Computed values

filled skutterudite Ru4ThP12, silicon at the phosphorus position, 1 in every 24 substituted / r2SCAN meta-GGA / unit-cell edge length a 8.080 Å / mean distance between the dopant and its 4 nearest neighbours 2.374 Å / relative change in volume per atom 0.223 %
NbSe2Br2 (C2/m) / HSE06+D3 / unit-cell edge length a 6.641 Å / lattice parameter b 11.62 Å / length of lattice vector c 7.305 Å / crystal density 5.216 g/cm3 / mean NN distance 2.523 Å / ∠(a, c) of the conventional cell 112.0 °; vs expt.: a = 6.662, b = 11.677, c = 7.083 Å (293 K, X-ray diffraction, on the paper's own axes)
EuH2C2O6 (Amm2), boron at the carbon position (site 1 of 3), 1 in every 8 substituted / DFT (PBEsol) / unit-cell edge length a 4.843 Å / lattice parameter b 16.02 Å / length of lattice vector c 7.949 Å / mean distance between the dopant and its 2 nearest neighbours 1.264 Å / relative change in volume per atom 5.852 %
WRh3 (P63/mmc), Ru substituting for W, 1 in 6 / r2SCAN meta-GGA / unit-cell edge length a 5.458 Å / length of lattice vector c 4.338 Å / mean distance between the dopant and its 12 nearest neighbours 2.703 Å / relative change in volume per atom -0.333 %
VTi2O6 (Pnnm) / HSE06 hybrid DFT / unit-cell edge length a 4.670 Å / lattice parameter b 4.943 Å / length of lattice vector c 8.356 Å / crystal density 4.179 g/cm3 / mean NN distance 1.844 Å / shortest interatomic contact 1.798 Å
Ga3SeS2 (Cm) / r2SCAN+D3(BJ) / unit-cell edge length a 18.91 Å / lattice parameter b 3.649 Å / length of lattice vector c 8.909 Å / crystal density 4.311 g/cm3 / mean NN distance 2.362 Å / ∠(a, c) of the conventional cell 118.0 °
molybdenum monoarsenide (MoAs) (P3m1), silicon at the arsenic position, 1 in every 18 substituted / r2SCAN meta-GGA / unit-cell edge length a 3.339 Å / length of lattice vector c 3.329 Å / mean distance between the dopant and its 6 nearest neighbours 2.525 Å / relative change in volume per atom -0.468 %
V5S4 (I4/m), chlorine at the sulfur position, 1 in every 12 substituted / r2SCAN meta-GGA / unit-cell edge length a 8.937 Å / length of lattice vector c 3.172 Å / mean distance between the dopant and its 6 nearest neighbours 2.464 Å / relative change in volume per atom 0.288 %
CdMgSTe (P3m1), selenium at the tellurium position (site 1 of 3), 1 in every 12 substituted / r2SCAN meta-GGA / unit-cell edge length a 4.333 Å / length of lattice vector c 21.15 Å / mean distance between the dopant and its 4 nearest neighbours 2.635 Å / relative change in volume per atom -0.938 %
Ti2FeIr (Fm-3m) / r2SCAN meta-GGA / unit-cell edge length a 6.107 Å
Pd3Ti5 (P4/mmm) / r2SCAN meta-GGA / unit-cell edge length a 2.922 Å / length of lattice vector c 14.83 Å / crystal density 7.324 g/cm3 / mean NN distance 2.757 Å / shortest interatomic contact 2.731 Å
Au4Ti (C2/m), nickel at the gold position, 1 in every 24 substituted / r2SCAN meta-GGA / unit-cell edge length a 9.222 Å / lattice parameter b 3.951 Å / length of lattice vector c 6.496 Å / mean distance between the dopant and its 12 nearest neighbours 2.816 Å / relative change in volume per atom -1.349 %
Ga4In7Sr3 (P-1), mercury at the indium position (5-fold site), 1 in every 14 substituted / r2SCAN meta-GGA / unit-cell edge length a 4.642 Å / lattice parameter b 9.100 Å / length of lattice vector c 9.393 Å / mean distance between the dopant and its 5 nearest neighbours 2.824 Å / relative change in volume per atom -0.549 %
BaSrAg2Te2F2 (P4mm), Y substituting for Sr, 1 in 4 / r2SCAN meta-GGA / unit-cell edge length a 4.407 Å / length of lattice vector c 9.794 Å / mean distance between the dopant and its 4 nearest neighbours 2.264 Å / relative change in volume per atom -0.622 %
RhAl5 (I4/mcm), Ge substituting for Al (2-fold site), 1 in 20 / r2SCAN meta-GGA / unit-cell edge length a 6.402 Å / length of lattice vector c 9.656 Å / mean distance between the dopant and its 2 nearest neighbours 2.409 Å / relative change in volume per atom 0.295 %
TaTi5O12 (C2/m) / r2SCAN meta-GGA / unit-cell edge length a 8.842 Å / lattice parameter b 6.577 Å / length of lattice vector c 7.186 Å
MgCd3SSe3 (Pm), In substituting for Cd (site 1 of 3), 16.7% In / r2SCAN meta-GGA / unit-cell edge length a 7.018 Å / lattice parameter b 4.291 Å / length of lattice vector c 7.413 Å / mean distance between the dopant and its 4 nearest neighbours 2.710 Å / relative change in volume per atom 2.196 %
ordered Sn0.125Si0.875C (R3m), phosphorus at the silicon position (site 3 of 7), 14.3% P doping / r2SCAN meta-GGA / unit-cell edge length a 3.144 Å / length of lattice vector c 61.47 Å / mean distance between the dopant and its 4 nearest neighbours 1.868 Å / relative change in volume per atom -0.381 %
Pd6MnCr (P4/mmm) / r2SCAN meta-GGA / unit-cell edge length a 3.898 Å / length of lattice vector c 7.787 Å
Ca5InSi2 (Fmmm) / r2SCAN meta-GGA / unit-cell edge length a 11.03 Å / lattice parameter b 11.03 Å / length of lattice vector c 15.25 Å
Cu2CsCl2I (P21/m) / r2SCAN meta-GGA / unit-cell edge length a 7.645 Å / lattice parameter b 5.545 Å / length of lattice vector c 8.798 Å
Cu2Nb (P6/mmm) / r2SCAN meta-GGA / unit-cell edge length a 4.262 Å / length of lattice vector c 2.572 Å
AuBa2O2Br (R-3m) / HSE06 hybrid DFT / unit-cell edge length a 4.323 Å / length of lattice vector c 30.21 Å / crystal density 5.947 g/cm3 / mean NN distance 2.435 Å / shortest interatomic contact 1.999 Å
SnHgBaS4 (Ama2) / r2SCAN meta-GGA / unit-cell edge length a 10.95 Å / lattice parameter b 10.93 Å / length of lattice vector c 6.693 Å
InScO3 (R-3), chlorine at the oxygen position, 8.33% Cl doping / r2SCAN meta-GGA / unit-cell edge length a 5.551 Å / length of lattice vector c 15.71 Å / mean distance between the dopant and its 4 nearest neighbours 2.735 Å / relative change in volume per atom 7.048 %
Pt2CuZn (P4/mmm), Ga substituting for Zn, 1 in 8 / r2SCAN meta-GGA / unit-cell edge length a 3.963 Å / length of lattice vector c 3.519 Å / mean distance between the dopant and its 12 nearest neighbours 2.701 Å / relative change in volume per atom 0.176 %
wurtz-stannite copper cadmium tin sulfide, bromine at the sulfur position (site 1 of 3), 1 in every 16 substituted / r2SCAN meta-GGA / unit-cell edge length a 7.879 Å / lattice parameter b 6.830 Å / length of lattice vector c 6.463 Å / mean distance between the dopant and its 4 nearest neighbours 2.759 Å / relative change in volume per atom 2.504 %
GaTa5B2 (Fmmm) / r2SCAN meta-GGA / unit-cell edge length a 8.849 Å / lattice parameter b 8.849 Å / length of lattice vector c 11.65 Å
Ag3RuSc4 (P4/mmm) / r2SCAN meta-GGA / unit-cell edge length a 3.304 Å / length of lattice vector c 13.90 Å
Sn4Ag11Ni (Pmm2) / r2SCAN meta-GGA / unit-cell edge length a 4.755 Å / lattice parameter b 5.882 Å / length of lattice vector c 10.46 Å
H4CoO2Br2 (C2/m) / DFT (PBEsol) / unit-cell edge length a 9.023 Å / lattice parameter b 8.350 Å / length of lattice vector c 3.711 Å
Mo2Nb6Ta (C2/m) / r2SCAN meta-GGA / unit-cell edge length a 10.41 Å / lattice parameter b 3.252 Å / length of lattice vector c 9.845 Å / crystal density 9.854 g/cm3 / mean NN distance 2.779 Å / ∠(a, c) of the conventional cell 109.8 °